Computed values

Compound; Symmetry; Case; Method; Remark; WF [eV]; measured
MoS2; -; I substituting for S in a sheet, 4.17% I; WC; doubtful; 4.51; -
WSiC₂; P6₃mc, No. 186; (112̄0) slab, t_film = 4.7 Å; GGA-PBE; -; 4.65; -
AuCoAs₂S₂; P2₁, No. 4; (100) slab, t_film = 17.6 Å; GGA-PBE; -; 4.88; -
Hg₂Mg; I4/mmm, No. 139; (100) slab, t_film = 9.5 Å; GGA-PBE; -; 3.99; -
L11 AgSbTe₂; -; (112̄0) slab, t_film = 6.5 Å; GGA-PBE; -; 4.60; -
TlNa; -; (110) slab, approximately 8 Å thick, with Cd on the outermost Na sites; LDA; -; 4.17; -
AuNi₂Ir; Pmmm, No. 47; (110) slab, t_film = 8.7 Å; GGA-PBE; -; 5.22; -
Nb₅CN₄; I4/m, No. 87; (110) slab, t_film = 4.9 Å; GGA-PBE; -; 3.50; -
1T-TiSe₂; P3̄m1, No. 164; two-dimensional crystal, 1 monolayer; LDA; -; 5.56; -
ReMoSe₄; Cm, No. 8; two-dimensional crystal, 2 ML; LDA; -; 4.47; -
ZnLi; Pm3̄m, No. 221; (110) slab, t_film = 17.2 Å; GGA-PBEsol; -; 3.41; -
AlRu₂Ti; P4/mmm, No. 123; (110) slab, t_film = 4.3 Å; GGA-PBEsol; -; 4.65; -
NaCl-type InP; -; (110) slab, t_film = 5.9 Å; rev-vdW-DF2; -; 4.89; InP (F-43m): work function 4.65 eV ((110) face)
hexagonal FeTe; -; (101̄0) slab, t_film = 7.1 Å; GGA-PBE; -; 4.50; FeTe (P4/nmm): work function 4.43 eV (film, 10 layers, (001) face, UPS)
TaNbN2; P-6m2; (11-20) surface, 4.4 Å film; vdW-DF-cx; -; 3.67; -
CuSnO₂; P4mm, No. 99; two-dimensional crystal, 2 ML; LDA; doubtful; 5.08; -